PBEsol run on rhombohedral CaTaN2 in R-3m finished: electron-phonon resistivity at 300 K = 41.4 μΩ cm
HSE06 run on rhombohedral Ti2GaC in R3m finished: formation energy per atom = -0.87 eV atom⁻¹
LDA run on orthorhombic BaZrF6 in Cmme (remark: doubtful: it relaxed to a cell whose proportions differ from the given one's by over 8%) finished: lowest zone-centre optic mode frequency (negative when imaginary) = -40.55 cm-1
HSE06 run on cubic Ba2NiTeO6 in Fm-3m (remark: not the ground state) finished: average volume per atom = 13.3 Å^3/atom; vs lab value: Ba2NiTeO6 (R-3m): volume 13.87 Å³/atom (diffraction)
PBEsol run on hexagonal MnPd5 in P-62m (remark: not the ground state) finished: average volume per atom = 14.5 Å^3/atom
r²SCAN run on B2PSb in R3m (remark: without LO-TO splitting) finished: highest Γ-point phonon frequency = 782 cm-1
PET-MAD-S 1.6+D3(BJ) (machine-learned potential) run on beta-HgS, -0.5% uniaxial strain along [001] finished: lowest zone-centre optic mode frequency (negative when imaginary) = 156.3 cm-1
HSE06 run on HfWTi2C4 in Pmmm finished: formation energy per atom = -0.76 eV atom⁻¹
PBEsol run on orthorhombic Hg7Cu in Fmmm, on the lattice of Ag7Cu finished: lowest zone-centre optic mode frequency (negative when imaginary) = 24.28 cm-1
MACE-MPA-0 (machine-learned potential) run on trigonal HfWN in P31m finished: K_0 = 154 GPa
HSE06 run on CaPtAl in P4/nmm finished: density of electronic states g(E) within roughly 0.2 eV on either side of the Fermi level = 0.509 states/eV per atom
PET-OMAD-S (machine-learned potential) run on hexagonal GaP in P-6m2 finished: average volume per atom = 17.1 Å^3/atom; vs lab value: GaP (F-43m): volume 20.24 Å³/atom (diffraction)